Simulation summary

AuInTe [P3m1]; r2SCAN+rVV10; density of states at the Fermi energy: 0.36 per eV per atom
Ba₂LaRhO₆ (barium lanthanum rhodium oxide) [C2/m]; DFT-r2SCAN; theoretical bandgap: 0.00 eV
C₁₀H₁₄N₈NiO₂ [C2/m]; r2SCAN+rVV10; volume per atom: 10.0 Å³ per atom [experiment: volume 10.42 Å³/atom (193 K, diffraction)]
RhSb (rhodium antimonide) [P6₃/mmc]; DFT-r2SCAN; PDOS(EF) of rhodium 4d orbitals per eV per atom of Rh: 0.45; PDOS(EF) of antimony 5s orbitals per eV per atom of Sb: 0.045; PDOS(EF) of antimony 5p orbitals per eV per atom of Sb: 0.33
CaMgNi intermetallic [Pnma]; DFT-r2SCAN; C_abs/V of a small sphere in water (400–700 nm): 18 μm²/μm³; C_abs/V of a small sphere in water (700–1350 nm): 5.0 μm²/μm³
K₂Mn₃O₇ (potassium manganese oxide) [P1̄]; r2SCAN+U; average Bader charge of K: 0.86 e; average Bader charge of Mn: 1.98 e; average Bader charge of O: -1.10 e
PrGaTeO6 [P-31c]; r2SCAN shifted to the HSE06 gap; refractive index in the long-wavelength limit: 1.86; clamped-ion dielectric permittivity ε(∞): 3.46; refractive index at a wavelength of 589 nm: 1.89; Δn(λ → ∞): 0.011; birefringence Δn at 589 nm: 0.011; V-number: 48
LiPd₂Au₅ intermetallic [I4/mmm]; DFT-r2SCAN; average interband dielectric loss factor ε″ over the 800–2500 nm band: 23
Ba2MnO4 [Pna21]; r2SCAN+U; mean local plus induced spin moment per Mn atom: 3 μ_B
Ti₆CoIn₂ intermetallic [P6̄2m]; DFT-r2SCAN; elastic constant C11: 153 GPa; elastic constant C12: 108 GPa; elastic constant C13: 72.0 GPa; elastic constant C33: 177 GPa; elastic constant C44: 59.7 GPa
C₂H₁₂F₆N₂Si (bis(methylammonium) hexafluorosilicate) [Pnnm]; r2SCAN+rVV10; slope of Eg versus pressure: 178 meV/GPa; theoretical volume deformation potential of the band gap aV: -3.05 eV; theoretical dE_g^dir/d ln V: -3.23 eV; inverse volume compressibility: 17.1 GPa
MgIn₆Sn₂ intermetallic [P3̄m1], 119Sn Mössbauer effect; DFT-r2SCAN; Sn isomer shift δ (vs. CaSnO₃ or SnO₂): 2.44 mm/s; quadrupole splitting (QS) at the Sn site: 0.72 mm/s; tin electric field gradient (Vzz): -8.72 ×10²¹ V/m²; Sn-site field-gradient asymmetry parameter: 0.00